Calculated properties

LDA run on rhombohedral F6 P1 Tl1 in R3̄ finished: volume per atom = 13.1 Å³ per atom [experimental value: F6 P1 Tl1 (Pa-3): volume = 15.64 Å³/atom (diffraction)]
HISS run on orthorhombic ordered Ba₀.₅Sr₀.₅PbO₃ in Imm2 finished: volume per atom = 14.7 Å³ per atom
r2SCAN+rVV10 run on rhombohedral Ge1 Se1 in R3̄m finished: volume per atom = 23.7 Å³ per atom [experimental value: Ge1 Se1 (Pnma): volume = 22.57 Å³/atom (diffraction)]
PBEsol run on nadorite (PbSbO₂Cl) finished: volume per atom = 18.4 Å³ per atom [experimental value: volume = 18.69 Å³/atom (diffraction)]
r2SCAN+SOC run on trigonal Cd5 Cu1 in P3̄m1 finished: volume per atom = 19.7 Å³ per atom
GAM run on tetragonal C1 N2 Nb2 Ti1 in I4/mmm finished: volume per atom = 10.8 Å³ per atom
LDA run on tetragonal Al1 Cu1 O2 in I4̄2d finished: volume per atom = 10.5 Å³ per atom [experimental value: Al1 Cu1 O2 (R-3m): volume = 10.04 Å³/atom (diffraction)]
PBEsol+SOC run on tetragonal Al2 Pb1 S4 in I422 finished: volume per atom = 22.4 Å³ per atom